First-principles data

Calculations on ZrAl2BaO6 [#123] with SevenNet-l3i5 (machine-learned potential) yield an average volume per atom of 10.8 Å3/atom.
Calculations on Zn2MnLa [#123] (ε_biax = -0.75% in the (001) plane) with SevenNet-l3i5 (machine-learned potential) yield an average volume per atom of 19.0 Å3/atom.
Calculations on ZnC2S4 [#14] (uniaxially strained by -0.5% along [001]) with r2SCAN+D3(BJ) yield an average volume per atom of 18.4 Å3/atom.
With PBE+D4, we obtain for Ga7InPAs7 [#8] an average volume per atom of 23.3 Å3/atom.
Calculations on SnMgP2 [#122] with DFT (PBE) yield an average volume per atom of 25.5 Å3/atom.
With DFT (PBEsol), we obtain for HfKCsF6 [#156] (ε_biax = -1.2% in the (0001) plane) an average volume per atom of 17.5 Å3/atom.
With PBE+D3, we obtain for AgLiKI3 [#25] an average volume per atom of 35.9 Å3/atom.
Calculations on InCuPd [#156] with SevenNet-l3i5 (machine-learned potential) yield an average volume per atom of 16.3 Å3/atom.
With SevenNet-0+D3(BJ) (machine-learned potential), we obtain for Sn3HfO8 [#21] (ε_biax = -0.75% in the (001) plane) an average volume per atom of 13.9 Å3/atom.
With PET-OMat-S (machine-learned potential), we obtain for PbCaTi2O6 [P4/mmm] (at 8 GPa) an average volume per atom of 11.6 Å3/atom.
Experimentally, unstrained AlRu (Pm-3m) has a volume of 13.39 Å³/atom (diffraction). With PET-MAD-S 1.6 (machine-learned potential), we obtain for CsCl-type AlRu (ε_biax = -0.75% in the (111) plane) an average volume per atom of 13.1 Å3/atom.
Experimentally, unstrained OsSi (P213) has a volume of 13.22 Å³/atom (diffraction). With r2SCAN meta-GGA, we obtain for B20 OsSi (ε_biax = -2% in the (111) plane) an average volume per atom of 13.1 Å3/atom.